Within DFT-PBE, hexagonal InAlO3 [P6_3/mmc] ((0001) biaxial strain, ε = -0.75%) is found to have an average electron effective mass of 0.28 mₑ.
orthorhombic CdSn5Se6 [Cmm2] was studied in DFT (LDA), where its ΔHf equals -0.2 eV/atom.
Within MACE-MPA-0 (machine-learned potential), GeSi3 [P3m1] (+1.6% uniaxial strain along [0001], other dimensions held) (remark: without LO-TO splitting) is found to have a highest Γ-point phonon frequency of 394 cm-1. Experiment gives Si0.75Ge0.25 (diamond-type random alloy, Fd-3m) a highest zone-centre phonon of 502 cm⁻¹ (film, 300 K, Raman scattering).
Within GFN1-xTB (tight binding), Ge3Si [P63mc] (-0.8% biaxial strain in the (0001) plane) (remark: without LO-TO splitting) is found to have a highest Γ-point phonon frequency of 332 cm-1.